When Al6PAs5 in P3m1 is calculated with GGA-PBEsol, the lattice parameter a is 3.992 angstrom and the unit cell dimension c is 19.56 angstrom.

When N substituting for O (4-fold site) in HgZnO2 in R3m (25% N) is calculated with GGA-PBEsol, the lattice parameter a is 3.285 angstrom, the unit cell dimension c is 17.89 angstrom, the average bond length at the dopant site (4 nearest neighbors) is 2.025 angstrom and the lattice volume change on a per-atom basis is -1.627 %.

When LaCuOSe in #129 is calculated with r²SCAN, the lattice parameter a is 4.054 angstrom, the unit cell dimension c is 8.816 angstrom, the density is 6.816 g/cm3, the average distance from each atom to its closest neighbor is 2.441 angstrom and the minimum interatomic distance is 2.374 angstrom. Measurements on it find a = 4.066, c = 8.812 Å.

When As on the Pb site in Sn2PbSi in #11 (1 in 8) is calculated with r²SCAN, the lattice parameter a is 7.816 angstrom, the cell parameter along the b axis is 4.462 angstrom, the unit cell dimension c is 7.818 angstrom, the average bond length at the dopant site (4 nearest neighbors) is 2.687 angstrom and the lattice volume change on a per-atom basis is -1.195 %.

When Cd substituting for In in InGaScSb3 in I4mm (1 in 5) is calculated with r²SCAN, the lattice parameter a is 4.024 angstrom, the unit cell dimension c is 19.99 angstrom, the average bond length at the dopant site (5 nearest neighbors) is 3.010 angstrom and the lattice volume change on a per-atom basis is -0.473 %.

We ran r²SCAN on P substituting for Si (site 2 of 2) in Ge5Si in P3m1 (1 in 6) and found that its lattice parameter a is 3.974 angstrom, its unit cell dimension c is 19.60 angstrom, its average bond length at the dopant site (4 nearest neighbors) is 2.432 angstrom and its lattice volume change on a per-atom basis is 0.253 %.

When BeNi3Al2 in Cmmm is calculated with GGA-PBE, the lattice parameter a is 4.017 angstrom, the cell parameter along the b axis is 12.01 angstrom, the unit cell dimension c is 2.771 angstrom, the density is 5.939 g/cm3, the average distance from each atom to its closest neighbor is 2.365 angstrom and the minimum interatomic distance is 2.283 angstrom.

When Sc2YInAl2N6 in #1 is calculated with GGA-PBE, the lattice parameter a is 5.203 angstrom, the cell parameter along the b axis is 6.028 angstrom and the unit cell dimension c is 6.053 angstrom.

We ran GGA-PBEsol on ZrV2 in #141 (under -1.2% of biaxial strain in the (001) plane) and found that its lattice parameter a is 5.068 angstrom and its unit cell dimension c is 7.409 angstrom.

When LaTe in #139 is calculated with r²SCAN, the lattice parameter a is 4.592 angstrom, the unit cell dimension c is 6.493 angstrom, the density is 6.463 g/cm3, the average distance from each atom to its closest neighbor is 3.247 angstrom and the mean Te–neighbor distance (6 nearest neighbors) is 3.247 angstrom. When LaTe (cubic, Fm-3m) is measured, the density is 6.68 g/cm³ (theoretical density).

We ran GGA-PBEsol on Ge on the Si site (site 4 of 4) in TiNbSi4 in #38 (25% Ge) and found that its lattice parameter a is 3.610 angstrom, its cell parameter along the b axis is 3.560 angstrom, its unit cell dimension c is 13.73 angstrom, its average bond length at the dopant site (8 nearest neighbors) is 2.617 angstrom and its lattice volume change on a per-atom basis is 3.077 %.

We ran r²SCAN on ordered Sn0.25Ge0.25Si0.5O2 in #6 and found that its lattice parameter a is 4.355 angstrom, its cell parameter along the b axis is 2.863 angstrom and its unit cell dimension c is 8.863 angstrom.

We ran DFT-LDA on ordered Sn0.5Ge0.5 in #166 and found that its lattice parameter a is 4.266 angstrom, its unit cell dimension c is 21.25 angstrom, its density is 5.692 g/cm3, its average distance from each atom to its closest neighbor is 2.588 angstrom and its smallest separation between two non-hydrogen atoms is 2.561 angstrom.

We ran PBE+D3(BJ) on 1T-SnS2 and found that its lattice parameter a is 3.668 angstrom, its unit cell dimension c is 5.785 angstrom, its density is 4.503 g/cm3, its average distance from each atom to its closest neighbor is 2.583 angstrom and its average interlayer spacing is 5.785 angstrom. In the lab, it shows a = 3.646, c = 5.893 Å (trigonal layered, single crystal, single-crystal XRD) and a density of 4.5 g/cm³ (hexagonal).

We ran GGA-PBEsol on Ca6HfO8 in Fm-3m and found that its lattice parameter a is 9.486 angstrom.

When Sb substituting for Te in TiMoS2Te2 in P-6m2 (1 in 8) is calculated with PBE+D3(BJ), the lattice parameter a is 3.381 angstrom, the unit cell dimension c is 12.45 angstrom, the average bond length at the dopant site (3 nearest neighbors) is 2.794 angstrom and the lattice volume change on a per-atom basis is -0.878 %.